Simulation summary

| compound | space group | system | method | remark | result | expt. |
|---|---|---|---|---|---|---|
| La2AgHg | Fm-3m | - | DFT-HSE06 | doubtful | density of states N(E) averaged over approximately E_F ± 0.2 eV 0.705 states/eV per atom | - |
| Mg2Zn3S2Se3 | Imm2 | under biaxial strain of +1% in the (010) plane | DFT-PBEsol | - | m_e* 0.15 m_0 | - |
| C2H6N4Se2 | P2_1/c | - | rVV10 | without LO-TO splitting | ω_max(Γ) 3266 cm⁻¹ | - |
| Nb2CrMn3Ir6 | C2/m | - | DFT-PBEsol | doubtful | volume 14 Å3/atom | - |
| C14H12N2O4 | P-1 | at a pressure of 3 GPa | PBEsol+D3(BJ) | - | theoretical direct band gap 1.867 eV | - |
| Pb4SrTe5 | R-3m | under biaxial strain of +0.8% in the (0001) plane | DFT-HSE06 | - | theoretical VBM–CBM gap 1.5 eV | - |
| C11H7N | P2_1 | under biaxial strain of +0.75% in the (001) plane | r²SCAN+D3(BJ) | - | m_e* 3.10 m_0 | - |
| GaHfZr2N4 | P2/m | - | SevenNet-l3i5 (machine-learned potential) | - | bulk elastic modulus 241 GPa | - |
| ordered PbSe0.5S0.5 | P4/mmm | under biaxial strain of +1.5% in the (001) plane | DFT-r2SCAN | - | strain component in the direction normal to (001) -0.360 % | - |
| RuCo | Pmma | - | r²SCAN+SOC | - | density of states N(E) averaged over approximately E_F ± 0.2 eV 1.048 states/eV per atom; max. atomic spin moment m_s 1.426 Bohr magnetons; max. abs. orbital moment on a single atom 0.064 Bohr magnetons | - |
| N | Immm | at a pressure of 1.5 GPa | r²SCANh | - | theoretical VBM–CBM gap 8.6 eV | N2 (Pa-3): optical gap 8.5 eV (film, 6 K, VUV absorption) |
| CsBiF4 | C2 | - | DFT-HSE06 | doubtful: it relaxed to a cell whose proportions differ from the given one's by over 8% | volume 22 Å3/atom | - |
| Y3As2 | R-3m | - | DFT (LDA) | - | formation enthalpy -1.2 eV per atom | - |
| Hg2CrAl3O8 | R-3m | - | PBEsol+SOC | - | net spin moment 0.2 μB/atom | - |
| Co2Ag2Cu3 | R3m | - | DFT-r2SCAN | - | density of states N(E) averaged over approximately E_F ± 0.2 eV 0.437 states/eV per atom; spin polarization ratio near the Fermi energy -37.44 %; max. atomic spin moment m_s 1.989 Bohr magnetons | - |
| Cu7Sn3 | C2/m | - | DFT-r2SCAN | - | density of states N(E) averaged over approximately E_F ± 0.2 eV 0.296 states/eV per atom | - |
| C6H2F4 | P2_1/c | at a pressure of 6 GPa | DD-RSH-CAM | - | theoretical VBM–CBM gap 6.6 eV | - |
| NbWGe2Si2 | C2/m | - | DFT-r2SCAN | - | formation enthalpy -0.2 eV per atom | - |
| PbTe | I4/mmm | - | rVV10 | - | theoretical VBM–CBM gap 0.0 eV | PbTe (phase not stated): band gap 0.32 eV (300 K, conduction band minimum at L) |
| BeMg2Te3 | Cmc2_1 | - | DFT-PBEsol | - | m_h* (harmonic average over directions) 0.388 m_0; VRH shear modulus G 16.58 GPa; polycrystalline Young's modulus (Hill) 44.10 GPa; median energy of optical transitions 4.869 eV; polycrystalline Poisson's ratio ν (Hill average) 0.330 | - |
| CsIrF6 | R-3m | +1.5% uniaxial strain along [0001] | vdW-DF-C09 | doubtful: the average over energy may be far from the value at the Fermi level itself, and can even change the other way | density of states N(E) averaged over approximately E_F ± 0.2 eV 0.967 states/eV per atom | - |
| TiIr3Ga2 | P4/mmm | at 5 GPa | DFT-PBEsol | - | volume 14 Å3/atom | - |
| MoPt3Ni | C2/c | - | DFT-r2SCAN | - | a-axis lattice constant 4.717 Å; lattice parameter b 13.76 Å; cell length c 4.701 Å; theoretical density 17.09 g cm⁻³; avg. NN distance r_NN 2.692 Å; lattice parameter β (conventional cell) 109.6 degrees | - |
| C22H18N2O2S4 | P2_1/c | - | r²SCAN+D3(BJ) | - | a-axis lattice constant 18.38 Å; lattice parameter b 6.254 Å; cell length c 9.068 Å; theoretical density 1.500 g cm⁻³; avg. NN distance r_NN 1.194 Å; lattice parameter β (conventional cell) 91.64 degrees | a = 18.891, b = 6.409, c = 9.138 Å (single crystal, 298 K, single-crystal X-ray diffraction, on the paper's own axes) |
| BaBi2 | P2_1/m | - | DFT-HSE06 | - | formation enthalpy -0.8 eV per atom | - |
| In2Al5GaTe4S4 | Cm | under biaxial strain of +3.6% in the (100) plane | HSE06+D3 | - | theoretical VBM–CBM gap 1.0 eV | - |
| MnTcF6 | Fm-3m | moments aligned ferromagnetically | DFT-PBEsol | - | VRH shear modulus G 28.09 GPa; polycrystalline Young's modulus (Hill) 75.58 GPa; C11 179.6 GPa; C12 32.55 GPa; C44 12.79 GPa; max. atomic spin moment m_s 4.475 Bohr magnetons | - |
| rock salt SnSe | Fm-3m | - | DFT (LDA) | - | bulk elastic modulus 59 GPa | SnSe (alpha-SnSe, GeS type, orthorhombic Pnma): bulk modulus 31.1 GPa (synchrotron powder XRD in DAC) |
| arsenopyrite-type IrN2 | - | uniaxial [010] strain of +1%, laterally clamped | DFT-HSE06 | - | theoretical VBM–CBM gap 1.1 eV | - |
| Pb4MgSeTe4 | I4/mmm | - | GFN1-xTB (tight binding) | - | volume 29 Å3/atom | - |
| Ba2TiSnO6 | P4/mmm | [001]–[110] shear strain: +5.4% | PBEsol+U | - | m_e* 0.40 m_0 | - |
| R-Nb2O5 | C2/m | +2% biaxial strain in the (010) plane, other dimensions held | DFT-PBEsol | - | m_e* 0.66 m_0 | Nb2O5 (α): electron mass 4 m_e (oxygen-deficient, n-type, Seebeck effect) |